CoIrNi2Si4 (No. 6) / PBE / volume: 12.8 Å3/atom
Al3B5N8 (No. 156) / r2SCAN+D3(BJ)-ATM / volume: 10.2 Å3/atom
SrCl2 (Pnnm) / r2SCAN+D3(BJ) / volume: 31.8 Å3/atom [experimental value: SrCl2 (Fm-3m): volume = 28.23 Å³/atom (diffraction)]
CdTe2Zn (No. 156), pressurized to 6 GPa / PBEsol / volume: 27.9 Å3/atom
MnFe (P4/nmm) / MEAM (force field) / volume: 12.0 Å3/atom
cubic sodium antimonide / PET-OMAD-S (machine-learned potential) / volume: 25.9 Å3/atom [experimental value: Na3Sb (P63/mmc): volume = 29.48 Å³/atom (diffraction)]
ZrTiO4 (zirconium titanate) (No. 119) / PET-OMAD-S (machine-learned potential) / volume: 12.7 Å3/atom
BiNbO6Sn2 (No. 123) / MACE-MPA-0 (machine-learned potential) / volume: 15.5 Å3/atom
Se4SnV (No. 164) / PBE+D3(BJ) / volume: 22.4 Å3/atom
Ca2CoFeO6 (No. 225) / PBEsol / volume: 10.2 Å3/atom
Co2NbNi (No. 123) / PET-OMat-S (machine-learned potential) / volume: 12.2 Å3/atom
B-tantalum pentoxide, pressurized to 4 GPa / vdW-DF-cx / volume: 11.5 Å3/atom [experimental value: Ta2O5 (Pmmm) at ambient pressure: volume = 12.73 Å³/atom (diffraction)]
AlGa3In2Sb6 (No. 25) / PET-MAD-S 1.6 (machine-learned potential) / volume: 31.0 Å3/atom
BiNaSe2 (No. 123) / PET-OMat-S (machine-learned potential) / volume: 26.4 Å3/atom
AuCo2FeNi4 (No. 25), -1% (100) biaxial strain / MACE-MPA-0 (machine-learned potential) / volume: 11.9 Å3/atom
Al6TaTi2 (No. 21), pressurized to 5 GPa / r2SCAN / volume: 15.9 Å3/atom
Mg3STe5Zn3 (No. 156) / PBEsol / volume: 28.7 Å3/atom
Co2IrTa (No. 123) / PET-OMat-S (machine-learned potential) / volume: 13.1 Å3/atom
Cd2HfTiO6 (R3), -1% biaxial strain in the (0001) plane / PET-OMat-S (machine-learned potential) / volume: 12.2 Å3/atom
Ba2O6SnTi (No. 225) / r2SCAN+rVV10 / volume: 13.3 Å3/atom
cobalt aluminate spinel / PET-OMat-S (machine-learned potential) (remark: not the ground state) / volume: 9.8 Å3/atom
magnesite (MgCO3) (R-3c) / SevenNet-0 (machine-learned potential) / volume: 9.6 Å3/atom [experimental value: volume = 9.32 Å³/atom (diffraction)]
HfCl3 (P63/mcm), at 0.5 GPa / r2SCAN+D3(BJ) / volume: 24.8 Å3/atom
Ti2Pt2GeSi (R3m), -1% biaxial strain in the (11-20) plane / PET-MAD-S 1.6+D3(BJ) (machine-learned potential) / volume: 16.7 Å3/atom
B4NSb3 (No. 25) / PBE / volume: 14.9 Å3/atom
GaAlN2 (Cm) / PBE / volume: 11.2 Å3/atom
rock-salt lanthanum monoxide / PBE / volume: 17.2 Å3/atom
KTlTeCl6 (P42/mmc) / LDA / volume: 25.9 Å3/atom
HfMo4N6Zr (No. 149), -1% (0001) biaxial strain / PBEsol / volume: 10.3 Å3/atom
HfO6SnZn2 (No. 146), -2% (0001) biaxial strain / PBEsol / volume: 11.2 Å3/atom
Ge3Si2Sn (No. 21) / revPBE / volume: 24.9 Å3/atom
MnSn2Zr (No. 25), (100)-layered antiferromagnetic order / PBEsol / volume: 20.3 Å3/atom